Formula; Symmetry; Theory; Theoretical bandgap energy [eV]; expt.
Be4AlSi2C4N; P3m1; HSE06 with spin-orbit coupling; 2.1; -
Os₂Ru₃FeMg₂Si₈; P-1; HSE; 0.8; -
Nb₄O₇ (niobium oxide); P-1; HSE; 0.2; -
Cu2HgSnSe3S; Cm; r²SCAN; 0.0; -
GaCaSrPN₄; I-4; HSE; 4.8; -
CuKSi₄O₉; C2/m; HSE; 4.4; -
YBi3O6; Ia-3; r²SCAN; 2.9; -
NiNbO₄ (nickel niobium oxide); C2/m; r²SCAN; 0.0; -
Sr₃BeO₄ (strontium beryllium oxide); R-3c; r²SCAN; 3.9; -
CdLi₂GeS₄; Pmn2₁; HSE; 3.5; band gap = 3.15 eV
Zn₈Cd₇GdAsTe₇Se₈; Cm; HSE; 1.8; -
Na₃In₂P₃ (sodium indium phosphide); Cmc2₁; r²SCAN+rVV10; 1.1; band gap = 1.27 eV (powder, UV-Vis reflectance)
Li5InTe3; P-3m1; HSE; 0.9; -
AgKRbSeCl; Cmc2₁; DD-RSH-CAM with spin-orbit coupling; 2.3; -
Cu₂CaNa₂Ge₂Se₆; C2; HSE; 2.4; -
Sr16Ag2Zr3Ti11O46(O2); P1; r²SCANh; 2.2; -
GaCdON; Pca2₁; HSE; 1.7; -
Sr₆Ga₂O₈NH₂F; C2; r²SCAN; 4.5; -
ordered CuAl₅Te₀.₂S₇.₈; P1; HSE; 2.4; -
Cd₃Na₁₄Sb₄O₂₀; P-1; HSE; 3.2; -
Ni3Cd2Sn; Cm; r²SCAN; 0.0; -
SrCa4O4(O2); I4/mmm; HSE; 4.3; -
Zr-In-Sn compound Zr₅In₁₂Sn₃; I4/m; r²SCAN; 0.0; -
Pt-Au-Hg compound PtAuHg₂; I4/mmm; r²SCAN; 0.0; -
wurtzite-derived Zn₂SbN₃; Cmc2₁; DD-r²SCANH with spin-orbit coupling; 1.6; Zn2SbN3 (alloy, P63mc): band gap = 1.55 eV (film, 4.25 K, near-band-edge photoluminescence)
Hf2Ta6C7; P4332; r²SCAN; 0.0; -
Ir₂GaAs (iridium gallium arsenide); Pmn2₁; HSE; 0.0; -
Zr-Pt-Sn compound Zr₄Pt₅Sn₄; P-43m; r²SCAN; 0.0; -
W₆IrAl₅Bi₆O₃₆; P321; HSE; 2.5; -
SiPSe; C2; DD-r²SCANH with spin-orbit coupling; 3.0; -
Ba₄SrH₄(CN₂)₃; R-3m; HSEsol; 3.8; -
Al₆Hg₃Ge₂SiAs₁₂; I222; r²SCAN+rVV10; 1.1; -